Calculated properties

RPBE run on Ge₃Si (P-3m1), +0.8% strain applied along the [0001] axis finished: volume = 23.8 Å³ per atom
MS2 run on TaMoSe4, sheet, +2.4% biaxial strain in its plane finished: density of states within about 0.2 eV of the Fermi level = 0.494 states/eV per atom
PBE run on YErCoGe₂ (yttrium erbium cobalt germanide) (C2/m) finished: lattice constant a = 10.39 Å, lattice constant b = 4.187 Å, lattice constant c = 10.16 Å, β of the conventional cell = 117.5 °
PBEsol run on Mn-Pd compound MnPd (R-3m) (remark: not the ground state) finished: volume = 14.4 Å³ per atom [measured: MnPd (P4/mmm): volume = 14.84 Å³/atom (diffraction)]